BaSr2FeO5 in Immm, spins ferromagnetic
functional: r2SCAN
remark: doubtful: the k-mesh, or the interpolation on it, may be too coarse
largest single-site spin moment (m_max): 2.555 μ_B

Ba2IrScO6 in Fm-3m
functional: PBEsol+SOC
remark: doubtful: a missing or small moment may come from starting with too little spin, or none
largest single-site spin moment (m_max): 0.004 μ_B

CuF2 (copper(II) fluoride) in Cmce
functional: LDA
remark: not the ground state
largest single-site spin moment (m_max): 0.430 μ_B
experiment: CuF2 (monoclinic distorted rutile, P21/c): ordered moment = 0.75 μB (for Cu, neutron powder diffraction)

Fe4Pt in I4/m, spins up-up-down
functional: AM05
largest single-site spin moment (m_max): 2.539 μ_B
energy relative to the FM-initialized state: 250.3 meV per Fe atom